Simulation summary

rhombohedral Ag5 Sn1 (R32, No. 155) by rVV10 -> DOS near EF (about ±0.2 eV) 0.276 states/eV per atom
anti-NiAs-type niobium nitride by PBEsol -> mean atomic volume 10.4 Å^3/atom [measured: volume = 10.55 Å³/atom (diffraction)]
rhombohedral As1 Ba1 I1 Sr1 (R3m, No. 160), (11-20) plane strained biaxially by -1.6% by LDA -> mean atomic volume 35.2 Å^3/atom
CuAgB2S4 (I-4) by r²SCAN (remark: without LO-TO splitting) -> highest phonon wavenumber at q = 0 (without LO–TO splitting) 646 cm⁻¹
rhombohedral B2 Y3 (R-3m, No. 166) by optB88-vdW -> DOS near EF (about ±0.2 eV) 1.103 states/eV per atom
monoclinic Mg3 Se1 Te3 Zn1 (Cm, No. 8) by SOGGA -> formation energy per atom -0.71 eV per atom
tetragonal Al4 Ru5 W1 (P4/mmm, No. 123) by PET-OMat-S (machine-learned potential) -> G_Hill 94.23 GPa, E_VRH 245.4 GPa, elastic modulus C11 288.6 GPa, elastic modulus C12 142.4 GPa, elastic modulus C13 176.5 GPa, elastic modulus C33 302.0 GPa
orthorhombic Ba2 O4 Pd1 (Cmmm, No. 65) by HSE06 -> mean atomic volume 19.1 Å^3/atom
AuCuF6 (R-3) by PBEsol+DMFT -> largest persistent d-electron local moment in the paramagnet 0.349 Bohr magnetons, maximum instantaneous local moment of a d shell 0.983 Bohr magnetons
MgSiF6 (Fm-3m) by DSH+SOC -> calculated E_gap 15.01 eV
trigonal CdBr2 (cadmium bromide) (P3m1, No. 156) by LDA (remark: without LO-TO splitting) -> highest phonon wavenumber at q = 0 (without LO–TO splitting) 199 cm⁻¹
trigonal Ag2 In2 Mg1 Sr1 (P-3m1, No. 164), shear strain of +3% between the [1-100] and [0001] directions by HISS+SOC -> DOS near EF (about ±0.2 eV) 0.354 states/eV per atom, E_strain 1.197 meV atom⁻¹, tangential stress 0.501 GPa
tetragonal As2 Cs1 Mg2 Na1 (P4mm, No. 99) by r²SCAN+D4 -> lowest optical-branch frequency at the BZ center (negative for an imaginary mode) 59.61 cm⁻¹, relative permittivity εr (electronic contribution, averaged over directions) 6.208, isotropically averaged refractive index n(λ → ∞) 2.492
antifluorite dimagnesium carbide, (110) plane strained biaxially by +2.25% by PBEsol -> E_strain 8.829 meV atom⁻¹, average in-plane stress (tensile positive) 4.548 GPa
orthorhombic As1 Ca1 P1 Si1 (I212121, No. 24) by PBEsol -> mean atomic volume 22.2 Å^3/atom
RuAl2 (Fddd) by HISS -> calculated E_gap 0.75 eV [measured: band gap = 0.3 eV (polycrystal, 95% dense, Arrhenius fit of resistivity above 500 K)]
rhombohedral ordered In0.5Al0.5Sb (R3m, No. 160), uniaxially strained by +0.8% along [11-20] by PET-OMAD-S (machine-learned potential) -> mean atomic volume 31.9 Å^3/atom
orthorhombic Ba2 O3 Sr1 (Immm, No. 71), uniaxially strained by -3% along [010] by HSE06 -> calculated minimum direct energy gap 3.251 eV
RbK2ScCl6 (R-3), +0.5% uniaxial strain along [11-20] by r²SCAN -> a-axis lattice constant 7.847 angstrom, lattice parameter c 18.02 angstrom, theoretical density 2.175 g/cm3, mean nearest-neighbor separation 2.701 angstrom, min. Cl–1NN distance 2.501 angstrom, maximum distance from Cl to its first-shell neighbors 2.503 angstrom
cubic Cs1 Hg1 Rb1 Te1 (F-43m, No. 216) by rMS-RPBEl -> formation energy per atom -0.78 eV per atom
PdSiS3 (C2/m) by r²SCAN+rVV10 -> lowest optical-branch frequency at the BZ center (negative for an imaginary mode) 51.86 cm⁻¹
rhombohedral BaIrF6 (barium hexafluoroiridate(IV)) (R-3m, No. 166) by SevenNet-l3i5 (machine-learned potential) -> formation energy per atom -2.49 eV per atom
trigonal Se1 Zr2 (P-3m1, No. 164) by RPA@r²SCAN -> formation energy per atom -0.97 eV per atom
L10 NbIr, (110) plane strained biaxially by -0.8% by N12 -> mean atomic volume 15.6 Å^3/atom [measured: unstrained NbIr (P4/mmm): volume = 15.67 Å³/atom (diffraction)]